Calculated properties

Crystal & Space group & Case & Method & Remark & Result & measured \\
\hline
CaHfO$_{2}$S & No. 123 & at 3 GPa & PBE & without LO-TO splitting & highest-frequency Γ mode without LO–TO splitting 559 cm-1 & - \\
C$_{2}$GeTi & No. 156 & - & SevenNet-l3i5 (machine-learned potential) & - & lowest zone-center optical phonon frequency (negative if imaginary) 125.1 cm-1 & - \\
CoFe$_{2}$Pd & No. 123 & - & LDA & - & volume 12 Å³ per atom & - \\
B$_{6}$La & No. 221 & - & PBE & - & heat of formation -0.6 eV/atom & formation enthalpy = -400 kJ/mol (cubic hexaboride) \\
O$_{2}$Ti(B) & No. 12 & - & HSE06 & - & calculated band gap E$_{g}$ 4.2 eV & band gap = 3.0 eV (TiO2 (B), n-type) \\
Au$_{3}$InSb & No. 10 & +3% uniaxial strain along [001] & PBEsol & - & average strain perpendicular to the loading direction -1.334 % & - \\
CO$_{4}$Pb & No. 109 & - & PBE+D3(BJ) & - & heat of formation -0.8 eV/atom & - \\
L12 MnPt$_{3}$ & No. 221 & - & PBEsol & - & volume 15 Å³ per atom & volume = 14.83 Å³/atom (diffraction) \\
Ca$_{2}$InO$_{6}$V & No. 123 & - & r2SCAN & - & heat of formation -2.5 eV/atom & - \\
wurtzite AlAs & - & - & r2SCAN0 & - & calculated smallest valence-to-conduction band gap at the same k-point 3.487 eV & AlAs (F-43m): smallest direct gap = 3.1 eV \\
SnSi3O8 & P3 & on the lattice of GeSi3O8 & revPBE & - & calculated smallest valence-to-conduction band gap at the same k-point 3.719 eV & - \\
As$_{2}$GaIn & No. 156 & - & PET-OMat-S (machine-learned potential) & without LO-TO splitting & highest-frequency Γ mode without LO–TO splitting 229 cm-1 & - \\